Calculated properties

the RPA on a second structure type (on r2SCAN's orbitals) predicts that Mg1 N2 Ti1 (R-3m, rhombohedral) (type: chalcopyrite) has a ΔE_RPA(chalcopyrite) of 174 meV atom⁻¹ and an absolute energy difference with respect to the chalcopyrite polymorph in the random-phase approximation of 174 meV atom⁻¹. r2SCAN gives Ba2Zn3Se5 (I-4m2) an E_form of -1.38 eV atom⁻¹. r2SCAN+rVV10 predicts that the C16 S2 Te1 (001) surface (P-1, triclinic) has a surface formation energy of 0.18 J/m². r2SCAN gives the (01-13) surface of Hf2Ta2B2C3 (P-3m1) a surface formation energy of 2.03 J/m². r2SCAN+rVV10 gives the (110) surface of Pb2CrO5 (C2/m) (no spin) an IP of 5.64 eV. r2SCAN predicts that Fe1 Hf1 Mn1 N3 (Imm2, orthorhombic) (remark: the magnetic order is undecided) has a net magnetic moment μ of 1.19 μ_B/atom. r2SCAN+rVV10 gives Mg1 Mn2 Te3 (P6_3/mcm, hexagonal) a calculated density of 5.77 g/cm3, a signed distance to the hull of all other phases (positive above) of 28 meV atom⁻¹ and a crystal binding energy relative to isolated atoms of 3.40 eV atom⁻¹. r2SCAN+rVV10 gives Ga2 Ni1 S5 Sc1 (R3m, rhombohedral) a signed distance to the hull of all other phases (positive above) of 53 meV atom⁻¹, a crystal binding energy relative to isolated atoms of 4.49 eV atom⁻¹ and a DOS at the Fermi level of 0.18 per eV per atom. PBEsol gives B2 Fe1 Nb1 (Pnma, orthorhombic) a net magnetic moment μ of 0.00 μ_B/atom. the learned potential PET-MAD, at its own relaxed structure and not DFT's predicts that SnF2 (C2/c) has a V0 (MLIP-relaxed structure) of 17.64 Å³ per atom, a ML-potential energy of formation for structures optimised with the same potential of -2.398 eV atom⁻¹ and a ΔE_MLIP vs. competing phases (all phases MLIP-relaxed) of 6 meV atom⁻¹. Experiment gives SnF2 (P212121) a volume of 18.11 Å³/atom (diffraction). Experiment gives SnF2 (monoclinic, C2/c) a formation enthalpy of -649 kJ/mol. r2SCAN gives C3 Ti2 W2 (R-3m, rhombohedral) a calculated density of 10.73 g/cm3, a signed distance to the hull of all other phases (positive above) of -4 meV atom⁻¹, a crystal binding energy relative to isolated atoms of 7.52 eV atom⁻¹ and a DOS at the Fermi level of 0.26 per eV per atom. r2SCAN+U+rVV10 predicts that CoHfSnO6 (P-1) has an E_form of -2.18 eV atom⁻¹. r2SCAN gives Au4 Cs3 Rb1 (P-3m1, trigonal) an E_form of -0.28 eV atom⁻¹. r2SCAN+U predicts that Bi2 Co1 Mn1 O6 (R3, rhombohedral) has a computed minimum direct energy gap of 1.34 eV. r2SCAN gives C1 Sn4 (P-3m1, trigonal) (remark: the magnetic order is undecided) a net magnetic moment μ of 0.02 μ_B/atom. r2SCAN+rVV10 predicts that Al1 Se6 Zr2 (C2/m, monoclinic) has a calculated density of 4.85 g/cm3, a signed distance to the hull of all other phases (positive above) of 58 meV atom⁻¹, a crystal binding energy relative to isolated atoms of 4.83 eV atom⁻¹ and a DOS at the Fermi level of 0.28 per eV per atom. r2SCAN gives Na2 Se8 Ti5 (Cm, monoclinic) (remark: the magnetic order is undecided) a largest local moment of 1.39 μB, a Js of 0.08 T, an absolute value of the spin polarization at EF of 16 % and an energy by which FM order is favored over the best competing order of -20 meV per magnetic atom. r2SCAN gives the antiperovskite Ni3InN (100) surface (no spin) a surface formation energy of 1.29 J/m². r2SCAN predicts that Ag3ZnO2 (P31m) has a calculated density of 8.08 g/cm3, a signed distance to the hull of all other phases (positive above) of 35 meV atom⁻¹, a crystal binding energy relative to isolated atoms of 3.22 eV atom⁻¹ and a DOS at the Fermi level of 0.10 per eV per atom. r2SCAN gives As1 La5 Ni2 (P2_1/m, monoclinic) an E_form of -0.56 eV atom⁻¹. r2SCAN gives the As1 Li2 S4 Sc3 (01-15) surface (R-3m, rhombohedral) (remark: perhaps lowered by a distortion) a surface formation energy of 0.58 J/m². r2SCAN+rVV10 predicts that C1 Cl6 Ho1 (P-1, triclinic) has a volume of 26.6 Å³ per atom. PBEsol+DMFT at 600 K with a fixed double counting and no 4f levels on trivalent Ce, paramagnetic gives Ce2 Mn1 N3 (Immm, orthorhombic) (double counting: fixed, bands: pbesol, kelvin: 600) a paramagnetic DMFT band gap of 0.0 eV, a largest screened local moment along one axis from paramagnetic DMFT of 3.26 μB and a largest equal-time local moment ⟨m_z²⟩^(1/2) from dynamical mean-field theory (DMFT) of 3.48 μB. r2SCAN gives Ga1 La1 S5 Sr2 (P-1, triclinic) a calculated density of 3.90 g/cm3, a signed distance to the hull of all other phases (positive above) of 80 meV atom⁻¹ and a crystal binding energy relative to isolated atoms of 4.77 eV atom⁻¹. r2SCAN+rVV10 predicts that Hf1 Sb1 Se6 Ti1 (C2/m, monoclinic) has an E_form of -1.00 eV atom⁻¹. r2SCAN gives the B3 C3 Li2 Na1 (100) surface (Pnma, orthorhombic) an E_vac − EF of 2.49 eV. r2SCAN predicts that Ge4 Rh1 (P3_121, trigonal) has a logarithmic average phonon frequency ω_log in r2SCAN of 14.4 meV, a defect-free London length λL with the r2SCAN functional of 105 nm, a coherence length ξ of the defect-free superconductor calculated with the r2SCAN functional of 135 nm, a relative spread of the superconducting gap Δk across the Fermi surface in r2SCAN of 32 % and a twice the first moment of the Eliashberg function α²F(ω) in r2SCAN of 174 meV². r2SCAN predicts that Mg2 O3 Zr1 (P-3m1, trigonal) has an E_form of -2.86 eV atom⁻¹. G0W0 with the Bethe-Salpeter equation (from r2SCAN) predicts that Hf1 O4 Zr1 (P-4m2, tetragonal) (remark: estimated for the indirect exciton, with the direct one at 5.99 eV) has a computed G0W0+BSE optical gap of 5.91 eV. r2SCAN+U+rVV10 predicts that Co1 I7 Ti1 Y1 (P-1, triclinic) (remark: the magnetic order is undecided) has a largest local moment of 2.61 μB, a Js of 0.00 T and an energy by which FM order is favored over the best competing order of -18.3 meV per magnetic atom. r2SCAN predicts that Be1 Ca2 O3 (Cmcm, orthorhombic) has a G-modulus of 61 GPa and a Young's modulus E of 157 GPa. r2SCAN predicts that Fe5 Ge1 Si4 (P2_12_12_1, orthorhombic) has an E_form of -0.18 eV atom⁻¹.